DFT results

tetragonal magnesium cobalt hydride by r²SCAN → C11 162 GPa, C12 39.8 GPa, C13 30.3 GPa, C33 164 GPa, C44 55.0 GPa, C66 63.2 GPa
Eu2PdH4 (space group Pnma) by r²SCAN → average volume per atom 13.6 Å^3/atom [measured: volume 13.93 Å³/atom (diffraction)]
Ti3Te (space group Pm-3m) by r²SCAN → ħω_p (intraband, unscreened) 2.99 eV, lowest plasmon frequency 17.75 eV, plasmonic FOM (−Re ε/Im ε) at 633 nm 0.07, fraction of incident sunlight absorbed by an opaque specimen 42 %, light transmittance τ_v of a 10 nm layer 22 %, mean imaginary part of the interband dielectric function from 800 to 2500 nm 38
LiSc2Cl6 (space group R3) by r²SCAN → mean Bader atomic volume of lithium 3.7 Å^3, mean Bader atomic volume of scandium 10.6 Å^3, mean Bader atomic volume of chlorine 30.4 Å^3
Sr2CoHfO6 (space group P4/mmm) by r²SCAN+U → average volume per atom 12.7 Å^3/atom
Fr2Mn3S4 (space group Ibam) by r²SCAN+rVV10 → average volume per atom 26.6 Å^3/atom
CsPbHoCl6 (space group P312) by r²SCAN+rVV10 → density-of-states mass of conduction electrons 2.5 m0, conduction band effective density of states N_c at room temperature 1e+20 cm⁻³, splitting between the lowest and second-lowest conduction bands 0.13 eV, valence-band hole effective mass 8.8 m0, hole density-of-states effective mass 8.5 m0, effective DOS N_v (T = 300 K) 6.3e+20 cm⁻³
Sc2Mo2Ge2C (space group C2/m) by r²SCAN → calculated bandgap 0.00 eV
C12H12ClFN2O3 (space group P-1) by r²SCAN+rVV10 shifted to the HSE06 gap → calculated absorption onset energy minus bandgap 0.11 eV, E_onset (direct absorption, α = 10/μm) 2.98 eV, optical absorption coefficient for vertical transitions at a wavelength of 589 nm 0.00 per μm, theoretical maximum power conversion efficiency of a 0.5 μm thick solar cell from direct absorption 4.7 %
CH3N5 (space group P212121) by r²SCAN+rVV10 → VB1–VB2 splitting 0.00 eV
C16H14N4 (space group P-1) by r²SCAN+rVV10 → mean net atomic charge of C from Bader analysis 0.23 e, mean net atomic charge of H from Bader analysis 0.12 e, mean net atomic charge of N from Bader analysis -1.34 e
Y3IrPdAgIn3 (space group P-6) by r²SCAN → Y 4d projected DOS at the Fermi level (states/eV per Y atom) 0.69, Ir 5d projected DOS at the Fermi level (states/eV per Ir atom) 0.35, Pd 4d projected DOS at the Fermi level (states/eV per Pd atom) 0.13, Ag 4d projected DOS at the Fermi level (states/eV per Ag atom) 0.047, In 5s projected DOS at the Fermi level (states/eV per In atom) 0.030, In 5p projected DOS at the Fermi level (states/eV per In atom) 0.58
C13H10CuN2O4 (space group P21) by r²SCAN+rVV10 → energy above the convex hull 238 meV/atom, atomization energy per atom 5.20 eV atom⁻¹, crystal density 1.87 g/cm^3
Fe5Ga3Si2 (space group Cmcm) by r²SCAN → Fe 3d projected DOS at the Fermi level (states/eV per Fe atom) 0.59, Ga 4s projected DOS at the Fermi level (states/eV per Ga atom) 0.029, Ga 4p projected DOS at the Fermi level (states/eV per Ga atom) 0.17, Si 3p projected DOS at the Fermi level (states/eV per Si atom) 0.19
Pd8Bi2Sb (space group C2/m), 121Sb Mössbauer spectrum by r²SCAN → δ_IS (Sb, rel. to InSb) 1.37 mm/s, antimony nuclear quadrupole coupling e²Qq 2.55 mm/s, main component V_zz of the EFG tensor at Sb -5.81 ×10²¹ V/m², Sb quadrupolar asymmetry parameter η_Q 0.27
SmRe4Si2 (space group P42/mnm) by r²SCAN → average volume per atom 16.2 Å^3/atom
BaW2O6 (space group C2/m) by GW (G₀W₀@r²SCAN) → calculated bandgap 1.67 eV
Ti7TaN8 (space group Fm-3m) by r²SCAN → volume-specific absorption cross-section σ_abs/V of a small sphere in H₂O (400–700 nm) 50 μm²/μm³, volume-specific absorption cross-section σ_abs/V of a small sphere in H₂O (700–1350 nm) 1.1 μm²/μm³
Hf3Pd12Cu (space group P4/mmm) by r²SCAN → mean net atomic charge of Hf from Bader analysis 1.85 e, mean net atomic charge of Pd from Bader analysis -0.48 e, mean net atomic charge of Cu from Bader analysis 0.25 e
Ca2Ga2SiO6(OH)2 (space group I-42m) by r²SCAN + SOC → VB spin splitting 3 meV, conduction band spin-splitting energy 0.00 meV
CsRb2PuI8 (space group P2/m) by r²SCAN+U → cesium 5p occupation number per atom 6.0, E_F-referenced center of mass of the occupied Cs 5p partial DOS -7.93 eV, rubidium 4p occupation number per atom 6.0, E_F-referenced center of mass of the occupied Rb 4p partial DOS -10.41 eV, plutonium 6d occupation number per atom 2.3, plutonium 5f occupation number per atom 5.1
Na3HgF7 (space group Cm) by HSE → maximum magnitude of the atomic-sphere moment μ(Hg) 0.56 Bohr magnetons, maximum magnitude of the atomic-sphere moment μ(F) 0.25 Bohr magnetons
Sc2Pt3Si2 (space group Pbam) by r²SCAN → DOS at the Fermi level (SOC included) 0.17 per eV per atom, cohesive energy with SOC 5.94 eV atom⁻¹
CrMnSb2 (space group P-3m1) by r²SCAN → chromium 3d occupation number per atom 5.0, E_F-referenced center of mass of the occupied Cr 3d partial DOS -2.04 eV, manganese 3d occupation number per atom 5.5, E_F-referenced center of mass of the occupied Mn 3d partial DOS -3.41 eV, antimony 5s occupation number per atom 1.7, E_F-referenced center of mass of the occupied Sb 5s partial DOS -9.63 eV